Calculated properties

When rhombohedral PbMg<sub>2</sub>SnO<sub>6</sub> (R3) is calculated with HSE06, the average volume per atom is 11.7 Å³/atom.
When monoclinic CaLu<sub>2</sub>ZrS<sub>6</sub> (C2/c) is calculated with r2SCAN+rVV10, the average volume per atom is 24.4 Å³/atom.
We ran r2SCAN+rVV10 on rhombohedral Al<sub>2</sub>GeSe<sub>4</sub> (R-3m) and found that its average volume per atom is 24.6 Å³/atom.
We ran HSE06 on orthorhombic La<sub>2</sub>SnO<sub>5</sub> (Pnma) and found that its average volume per atom is 16.3 Å³/atom.
We ran r²SCAN on rhombohedral BaHf<sub>6</sub>N<sub>9</sub> (R-3) and found that its average volume per atom is 15.7 Å³/atom.
When tetragonal BaAlSi (P4/nmm) is calculated with r²SCAN, the average volume per atom is 30.2 Å³/atom.
When tetragonal zinc tin nitride (ZnSnN<sub>2</sub>) (P-4m2) is calculated with r²SCAN, the average volume per atom is 13.4 Å³/atom.
When tetragonal Hg<sub>2</sub>SiS<sub>4</sub> (I-42m) is calculated with HSE06+D3, the average volume per atom is 23.3 Å³/atom.
When cubic FrPaO<sub>3</sub> (Pm-3m) is calculated with r²SCAN, the average volume per atom is 17.7 Å³/atom.
When CsLi3I4 (Cmcm) is calculated with r²SCAN, the average volume per atom is 35.3 Å³/atom.
We ran r²SCAN on ScNiAs (F-43m) and found that its average volume per atom is 16.2 Å³/atom.
When cubic Ni<sub>2</sub>MnO<sub>3</sub> (Fm-3m) is calculated with HSE06, the average volume per atom is 9.7 Å³/atom.
We ran HSE06 on AgBi11Ta4O28 (P1) and found that its average volume per atom is 14.9 Å³/atom.
When half-Heusler UPtSn is calculated with r2SCAN+rVV10, the average volume per atom is 24.4 Å³/atom. When it is measured, the volume is 24.14 Å³/atom (diffraction).
We ran r2SCAN+rVV10 on monoclinic Li<sub>6</sub>W<sub>2</sub>Te<sub>3</sub>Se<sub>4</sub> (C2) and found that its average volume per atom is 20.9 Å³/atom.
We ran r²SCAN on tetragonal Sc<sub>4</sub>Rh<sub>3</sub>Sn (P4/mmm) and found that its average volume per atom is 18.2 Å³/atom.
When triclinic BaGd<sub>12</sub>Cu<sub>3</sub>O<sub>23</sub>F (P1) is calculated with HSE06, the average volume per atom is 14.1 Å³/atom.
When trirutile Ta<sub>2</sub>VO<sub>6</sub> is calculated with r2SCAN+rVV10, the average volume per atom is 11.4 Å³/atom. Experiment gives it a volume of 11.05 Å³/atom (diffraction).
We ran rev-vdW-DF2 on rhombohedral As<sub>2</sub>Te<sub>2</sub>S (R-3m) and found that its average volume per atom is 25.6 Å³/atom.
We ran r²SCAN on tetragonal Co<sub>5</sub>Ir<sub>2</sub>Pd<sub>8</sub> (I4/m) and found that its average volume per atom is 13.7 Å³/atom.
We ran r²SCAN on spinel FeV<sub>2</sub>O<sub>4</sub> and found that its average volume per atom is 10.5 Å³/atom. When it is measured, the volume is 10.79 Å³/atom (diffraction).
When cubic tellurium dioxide (TeO<sub>2</sub>) (Ia-3) is calculated with r2SCAN+rVV10, the average volume per atom is 15.3 Å³/atom. Measurements on TeO2 (P41212) find a volume of 14.66 Å³/atom (diffraction).
We ran r²SCAN on tetragonal YIr<sub>4</sub>B<sub>4</sub> (P4<sub>2</sub>/n) and found that its average volume per atom is 12.7 Å³/atom.
We ran r2SCAN+rVV10 on tetragonal CsZr<sub>2</sub>OTe<sub>2</sub> (P4/mmm) and found that its average volume per atom is 27.9 Å³/atom.
We ran r2SCAN+rVV10 on hexagonal RaSnO<sub>3</sub> (P6<sub>3</sub>/mmc) and found that its average volume per atom is 15.0 Å³/atom.
We ran r²SCAN on monoclinic Pm<sub>2</sub>Zr<sub>2</sub>O<sub>7</sub> (P2<sub>1</sub>) and found that its average volume per atom is 13.7 Å³/atom.
When Mg38TeSe31S6 (P-6) is calculated with r²SCAN, the average volume per atom is 20.2 Å³/atom.
When Ta7W6Bi2 (P4/mmm) is calculated with r²SCAN, the average volume per atom is 19.5 Å³/atom.
We ran r²SCAN on monoclinic Ni<sub>2</sub>PdTe<sub>2</sub> (P2<sub>1</sub>/m) and found that its average volume per atom is 18.9 Å³/atom.
We ran r²SCAN on CdSc2S4 (Fd-3m) and found that its average volume per atom is 22.3 Å³/atom.
When Ga2SiSe5 (C2221) is calculated with r2SCAN+rVV10, the average volume per atom is 24.6 Å³/atom.
We ran r²SCAN on trigonal MgCd<sub>2</sub>O<sub>3</sub> (P-3m1) and found that its average volume per atom is 11.8 Å³/atom.